Calculated properties

According to LDA, tetragonal HfSn2 (I4/mmm) (remark: doubtful: it includes the strain energy of another functional's geometry) has a ΔHf of -0.23 eV atom⁻¹. According to GGA-PBEsol, tetragonal AgIn3P2Te2 (P-4m2) has a ΔHf of -0.19 eV atom⁻¹. At the HSE06 level, tetragonal MgCu2SbS4 (I-42m) shows a ΔHf of -0.53 eV atom⁻¹. At the GGA-PBEsol level, rhombohedral NaIO3 (sodium iodate) (R3m) shows a ΔHf of -0.94 eV atom⁻¹. Experimentally, NaIO3 (Pnma) has a formation enthalpy of -481.8 kJ/mol (298.15 K, National Bureau of Standards evaluation of thermochemical measurements). According to r2SCAN+D3(BJ)-ATM, tetragonal LaNaOSe (P4/nmm) has a ΔHf of -2.58 eV atom⁻¹. According to r2SCAN+SOC, tetragonal ZrPd2Au (I4/mmm) has a ΔHf of -0.77 eV atom⁻¹. At the PET-MAD-S 1.6 (machine-learned potential) level, ZnGaAsS (R3m) shows a ΔHf of -0.68 eV atom⁻¹. At the GGA-PBEsol level, hexagonal Sc2HfZn6 (P6/mmm) shows a ΔHf of -0.34 eV atom⁻¹. According to GGA-PBEsol, Hf3PtS7Te (R3m) has a ΔHf of -1.13 eV atom⁻¹. At the HSE06 level, tetragonal TiSnTe (P4/nmm) (remark: doubtful: it includes the strain energy of another functional's geometry) shows a ΔHf of -0.46 eV atom⁻¹. At the AM05 level, Sc2Nb2SnGe (Imma) (remark: doubtful: it includes the strain energy of another functional's geometry) shows a ΔHf of -0.54 eV atom⁻¹. According to MS2, MgGa2Se4 (P-42m) (remark: doubtful: it includes the strain energy of another functional's geometry) has a ΔHf of -0.82 eV atom⁻¹.